We ran DFT (PBEsol) on 3R-silver indium oxide and found that its lattice constant a is 3.275 Å, its lattice constant c is 18.83 Å, its density is 7.255 g/cm³, its mean distance to the nearest neighbour is 2.093 Å, its shortest distance from O to its first shell of neighbours is 2.066 Å and its longest distance from O to its first shell of neighbours is 2.174 Å. When it is measured, a = 3.276, c = 18.875 Å (3-layer polytype, powder X-ray diffraction).
When GaAs (gallium(III) arsenide) is calculated with DFT (PBEsol), the lattice constant a is 5.663 Å, the density is 5.289 g/cm³ and the mean distance to the nearest neighbour is 2.452 Å. Measurements on it find a = 5.653 Å (300 K) and a density of 5.34 g/cm³ (single crystal).
When In₂AlN₃ (I4̄m2) (ε_[001] = +1.2%, uniaxial) is calculated with DFT (PBEsol), the lattice constant a is 3.356 Å, the lattice constant c is 14.57 Å, the density is 6.046 g/cm³, the mean distance to the nearest neighbour is 2.038 Å, the shortest distance from N to its first shell of neighbours is 1.936 Å and the longest distance from N to its first shell of neighbours is 2.152 Å.
We ran DFT (PBEsol) on half-Heusler TiCoSb (F-43m) (at 2 GPa) and found that its lattice constant a is 5.794 Å, its density is 7.806 g/cm³, its mean distance to the nearest neighbour is 2.509 Å, its shortest distance from Sb to its first shell of neighbours is 2.509 Å, its longest distance from Sb to its first shell of neighbours is 2.509 Å and its change in volume is -1.222 %. As measured, TiCoSb (MgAgAs type (half-Heusler), F-43m) at ambient pressure has a = 5.872 Å.
We ran DFT (PBEsol) on KLiTe (P4/nmm) and found that its lattice constant a is 4.779 Å, its lattice constant c is 7.650 Å, its density is 3.301 g/cm³ and its mean distance to the nearest neighbour is 3.058 Å. Experiment gives it a = 4.839, c = 7.717 Å (diffraction).
When beta-lithium antimonide is calculated with DFT (PBEsol), the lattice constant a is 6.484 Å, the density is 3.474 g/cm³ and the mean distance to the nearest neighbour is 2.808 Å. Experiment gives Li3Sb (Fm-3m) a = 6.559 Å (β, cubic) and a density of 3.34 g/cm³ (β, BiF3 type, X-ray density).
When VFeSb (F-43m) (at 4 GPa) is calculated with DFT (PBEsol), the lattice constant a is 5.682 Å, the density is 8.277 g/cm³, the mean distance to the nearest neighbour is 2.460 Å, the shortest distance from Fe to its first shell of neighbours is 2.460 Å, the longest distance from Fe to its first shell of neighbours is 2.460 Å and the change in volume is -2.112 %. In the lab, VFeSb (half-Heusler, F-43m) at ambient pressure shows a = 5.83 Å.
We ran DFT (PBEsol) on antifluorite Li2Te (Fm-3m) (+1.2% uniaxial strain along [111]) and found that its lattice constant a is 6.464 Å, its density is 3.480 g/cm³, its mean distance to the nearest neighbour is 2.794 Å, its shortest distance from Li to its first shell of neighbours is 2.794 Å, its longest distance from Li to its first shell of neighbours is 2.816 Å and its mean transverse strain is -0.222 %. Experimentally, unstrained Li2Te (fluorite, Fm-3m) has a = 6.5 Å (X-ray diffraction) and a density of 3.39 g/cm³ (X-ray).
When NiAs-type SnCu (biaxially strained by -1.2% in the (0001) plane) is calculated with DFT (PBEsol), the lattice constant a is 4.073 Å, the lattice constant c is 5.009 Å, the density is 8.411 g/cm³, the mean distance to the nearest neighbour is 2.584 Å, the shortest distance from Sn to its first shell of neighbours is 2.664 Å and the longest distance from Sn to its first shell of neighbours is 2.664 Å. Measurements on unstrained SnCu (NiAs type (B8), P63/mmc) find a = 4.2, c = 5.1 Å.
We ran DFT (PBEsol) on Au₂S (aurous sulfide) (Pn3̄m) (remark: doubtful) and found that its lattice constant a is 5.236 Å and its mean distance to the nearest neighbour is 2.267 Å. As measured, Au2S (Pn-3m) has a = 5.021 Å (diffraction).
We ran r2SCAN meta-GGA on CaZn₂Sb₂ (P3̄m1) (biaxially strained by -1.5% in the (0001) plane) and found that its lattice constant a is 4.374 Å, its lattice constant c is 7.531 Å, its density is 5.513 g/cm³, its mean distance to the nearest neighbour is 2.769 Å, its shortest distance from Zn to its first shell of neighbours is 2.664 Å and its longest distance from Zn to its first shell of neighbours is 2.786 Å. Experiment gives unstrained CaZn2Sb2 (trigonal CaAl2Si2 type, P-3m1) a = 4.434, c = 7.449 Å (173 K, single crystal x-ray diffraction).
We ran r2SCAN meta-GGA on wurtzite SiGe (P63mc) (-2.4% biaxial strain in the (0001) plane) and found that its lattice constant a is 3.809 Å, its lattice constant c is 6.497 Å, its density is 4.097 g/cm³, its mean distance to the nearest neighbour is 2.356 Å, its shortest distance from Ge to its first shell of neighbours is 2.356 Å and its longest distance from Ge to its first shell of neighbours is 2.402 Å.